compound & symmetry & case & functional & remark & result & experimental value \\
\hline
B2 YIr & Pm$\bar{3}$m & - & r2SCAN meta-GGA & - & ρ 11.70 g/cm^3; nearest-neighbor distance averaged over all atoms 2.960 Å; lattice constant a 3.418 Å; Y-site bond length averaged over the 8 nearest neighbours 2.960 Å & a = 3.4 Å (diffraction) \\
Nb$_{5}$MoN$_{6}$ & P$\bar{6}$m2 & -2% equibiaxial strain in (0001) & DFT-LDA & - & atomic volume 9.9 Å3/atom & - \\
InAlO$_{3}$ & P6$_{3}$/mmc & +1% equibiaxial strain in (0001) & DFT (PBEsol) & - & static dielectric constant κ 10.6 & - \\
Hf$_{2}$Zr$_{2}$C$_{3}$N & R3m & - & DFT-LDA & - & density of states within about 0.2 eV of the Fermi energy 0.158 states/eV per atom & - \\
β-MnO$_{2}$ & - & (001) plane strained biaxially by -1.5%, remaining dimensions unchanged & DFT-LDA & - & net magnetic moment μ 0.00 μB/atom & - \\
2H-GaP & - & - & PET-MAD-S 1.6+D3(BJ) (machine-learned potential) & - & elastic stiffness constant C$_{44}$ 41.95 GPa; isotropic Poisson ratio (VRH) 0.244; calculated Vickers hardness (empirical relation) 7.717 GPa; polycrystalline longitudinal sound velocity 5.999 km/s; v$_{t}$ (polycrystal) 3.491 km/s; θ$_{D}$ from the mean sound velocity 425.2 K & GaP (F-43m): Poisson's ratio = 0.31 (single crystal), microindentation hardness = 9.2 GPa (300 K), longitudinal speed of sound = 6.3 km/s, transverse speed of sound = 3.75 km/s; GaP (zincblende, F-43m): Debye temperature = 468 K \\
Cu$_{3}$VSe$_{2}$S$_{2}$ & Cmm2 & - & DFT (PBE) & - & atomic volume 21.2 Å3/atom & - \\
AgCuSn$_{8}$ & C222 & - & r2SCAN meta-GGA & doubtful: it includes the strain energy of another functional's geometry & formation energy 0.15 eV/atom & - \\
W$_{2}$Mo$_{2}$SeTe$_{7}$ & Pm & -2% equibiaxial strain in (001) & PBE+D3(BJ) & - & atomic volume 23.9 Å3/atom & - \\
Al2AsP & P-4m2 & -1.5% uniaxial strain along [110] & PBE+D3(BJ) & doubtful: it includes the strain energy of another functional's geometry & strain energy -0.478 meV atom⁻¹ & - \\
BaAl$_{2}$ZrO$_{6}$ & P2$_{1}$/m & P = 6 GPa & DFT-LDA & doubtful & hole eff. mass (directional harmonic avg.) 1.331 m0 & - \\
L12 Ni3Fe & Pm-3m & - & DFT-LDA & - & atomic volume 10.3 Å3/atom & volume = 11.14 Å³/atom (diffraction) \\